Computed values

| Formula | Space group | System | lab value | Theory | Remark | Result |
|---|---|---|---|---|---|---|
| ordered Sn0.75Ge0.25S0.25Se1.75 | P3m1 | neutral Vac_Sn (site 1 of 3), 48-atom cell | - | HSE06+D3(BJ) | - | calculated largest Eg near the Fermi energy 0.425 eV; calculated highest occupied to lowest unoccupied eigenvalue gap 0.425 eV |
| ZnIn3AsSe4 | P1 | neutral Ar_i, 36-atom cell | - | RS-DDH+SOC | - | calculated largest Eg near the Fermi energy 1.551 eV; calculated highest occupied to lowest unoccupied eigenvalue gap 1.551 eV |
| CsBaIrH6 | F-43m | neutral Ba_i, 72-atom cell | - | r2SCAN meta-GGA | doubtful: the moment doesn't fit the electron count, so bands are partly filled on this k-mesh | calculated largest Eg near the Fermi energy 3.058 eV; calculated highest occupied to lowest unoccupied eigenvalue gap 0.000 eV |
| Li2MgGeTe4 | I-4 | - | - | DD-r2SCANH | - | calculated largest Eg near the Fermi energy 2.279 eV; calculated highest occupied to lowest unoccupied eigenvalue gap 2.279 eV |
| Pb2As3O6Br | P21/m | Te substituting for Br, 1 in 4 | - | r2SCAN meta-GGA | - | calculated largest Eg near the Fermi energy 2.354 eV; calculated highest occupied to lowest unoccupied eigenvalue gap 0.587 eV |
| Ca2SnO4 | Pbam | - | band gap = 5.05 eV | HSE06 hybrid DFT | - | calculated largest Eg near the Fermi energy 4.495 eV; calculated highest occupied to lowest unoccupied eigenvalue gap 4.495 eV |
| LuAlNb2O8 | P1 | Hf substituting for Nb (6-fold site), 1 in 6 | - | DD-PBE0 | - | calculated largest Eg near the Fermi energy 3.521 eV; calculated highest occupied to lowest unoccupied eigenvalue gap 3.521 eV; cell spin magnetic moment 1 Bohr magnetons; largest atomic spin magnetic moment 0.759 Bohr magnetons |
| stannite Cu2ZnGeS4 | I-42m | Sn_Cu, 1 in 10 | undoped Cu2ZnGeS4 (stannite, I-42m): band gap = 2.25 eV (300 K, direct) | HSE06 hybrid DFT | - | calculated largest Eg near the Fermi energy 1.180 eV; calculated highest occupied to lowest unoccupied eigenvalue gap 0.000 eV |
| Zn4P6N12S | I-43m | As_P, 1 in 12 | - | HSE06 hybrid DFT | - | calculated largest Eg near the Fermi energy 5.662 eV; calculated highest occupied to lowest unoccupied eigenvalue gap 5.662 eV |
| wolframite-type ZnMoO4 | - | Si_Zn, 1 in 4 | undoped ZnMoO4 (wolframite, P2/c): band gap = 3.22 eV | r2SCAN meta-GGA | doubtful: this method may have relaxed the cell to another structure than the given one | calculated largest Eg near the Fermi energy 1.938 eV; calculated highest occupied to lowest unoccupied eigenvalue gap 0.279 eV |
| Ba2MgBi2 | C2/c | Na_Mg, 1 in 6 | - | DFT-LDA | - | calculated largest Eg near the Fermi energy 0.734 eV; calculated highest occupied to lowest unoccupied eigenvalue gap 0.000 eV |
| CaPb2O2Cl2 | - | Sb_Pb in a sheet, 1 in 10 | - | HSEsol | - | calculated largest Eg near the Fermi energy 2.320 eV; calculated highest occupied to lowest unoccupied eigenvalue gap 1.601 eV; cell spin magnetic moment 1 Bohr magnetons; largest atomic spin magnetic moment 0.133 Bohr magnetons |
| Ga6AsSb5 | C2 | neutral F_i, 36-atom cell | - | HSE06 hybrid DFT | - | calculated largest Eg near the Fermi energy 0.628 eV; calculated highest occupied to lowest unoccupied eigenvalue gap 0.000 eV |
| ordered Mg0.25Cd0.125Zn0.625O | R3m | neutral Vac_O (site 8 of 8), 48-atom cell | - | r2SCAN meta-GGA | - | calculated largest Eg near the Fermi energy 1.351 eV; calculated highest occupied to lowest unoccupied eigenvalue gap 1.351 eV |
| Cs2ZrSe3 | Cmcm | Nb_Zr, 1 in 4 | - | HSE06 hybrid DFT | - | calculated largest Eg near the Fermi energy 1.381 eV; calculated highest occupied to lowest unoccupied eigenvalue gap 1.381 eV; cell spin magnetic moment 1 Bohr magnetons; largest atomic spin magnetic moment 0.672 Bohr magnetons |
| LiOH | P4/nmm | neutral O_i, 48-atom cell | - | GGA-PBEsol | - | calculated largest Eg near the Fermi energy 3.606 eV; calculated highest occupied to lowest unoccupied eigenvalue gap 3.606 eV |
| ZrSn2Se6 | P-3m1 | P_Se (site 3 of 3), 1 in 24 | - | HSE06+D3(BJ) | - | calculated largest Eg near the Fermi energy 0.742 eV; largest atomic spin magnetic moment 0.217 Bohr magnetons |
| β-CuCNS | R3m | - | band gap = 3.6 eV (beta, hexagonal (rhombohedral), powder, UV-visible absorption) | r2SCAN0 | - | calculated largest Eg near the Fermi energy 4.453 eV; calculated highest occupied to lowest unoccupied eigenvalue gap 4.453 eV |
| Lu2MnSe4 | Fd-3m | S_Se, 12.5% S | - | RS-DDH | - | calculated largest Eg near the Fermi energy 1.513 eV; calculated highest occupied to lowest unoccupied eigenvalue gap 1.513 eV; cell spin magnetic moment 10 Bohr magnetons; largest atomic spin magnetic moment 4.441 Bohr magnetons |
| ordered Mg0.25Zn0.75S0.5Te0.5 | P3m1 | neutral Vac_Te (site 2 of 4), 48-atom cell | - | HSE06 hybrid DFT | - | calculated largest Eg near the Fermi energy 1.017 eV; calculated highest occupied to lowest unoccupied eigenvalue gap 1.017 eV |
| Rb2Pt3S4 | Fmmm | neutral S_i, 36-atom cell | - | DFT-LDA | - | calculated largest Eg near the Fermi energy 1.177 eV; calculated highest occupied to lowest unoccupied eigenvalue gap 1.177 eV |
| ZrVO4 | C2/m | - | - | HSE06 hybrid DFT | - | calculated largest Eg near the Fermi energy 3.040 eV; calculated highest occupied to lowest unoccupied eigenvalue gap 3.040 eV; largest atomic spin magnetic moment 0.792 Bohr magnetons |
| Cd2OS | P3m1 | - | - | HSE06 hybrid DFT | doubtful | calculated largest Eg near the Fermi energy 0.504 eV |
| InGaSSe | R3m | Co substituting for In (next to 1 Ga and 3 S), 12.5% Co | - | GW (G0W0 from r2SCAN) | - | calculated largest Eg near the Fermi energy 0.929 eV; calculated highest occupied to lowest unoccupied eigenvalue gap 0.380 eV |